Simulation summary

Compound; Space group; Theory; Calculated energy gap [eV]; expt.
Zn2SeCl2; P-4m2; G0W0 with spin-orbit coupling; 3.88; -
cubic PbHfO3; No. 221; hybrid DFT (HSE06); 3.51; PbHfO3 (perovskite, Pbam): band gap 3.4 eV (optical measurement)
tetragonal Li2Ge2NbB3O12; No. 82; G0W0 with spin-orbit coupling; 7.13; -
monoclinic Hg3O2Cl2; No. 14; r2SCAN+rVV10; 0.50; -
ilmenite-type CdGeO3; -; hybrid DFT (HSE06); 3.36; -
tetragonal CsAlTe2 (cesium aluminum telluride); No. 122; hybrid DFT (HSE06); 3.03; -
rhombohedral Na3BP2; No. 167; DD-r2SCANH; 3.13; -
Ag2ZnTiS4; I-4; r2SCAN+rVV10; 1.29; -
trigonal InSnSbO6; No. 149; hybrid DFT (HSE06); 3.10; -
monoclinic KB2F7; No. 7; hybrid DFT (HSE06); 10.76; -
hexagonal KNbSe2 (potassium niobium selenide); No. 186; DD-r2SCANH with spin-orbit coupling; 1.23; -
monoclinic Be2Sb2O5; No. 15; hybrid DFT (HSE06); 3.07; -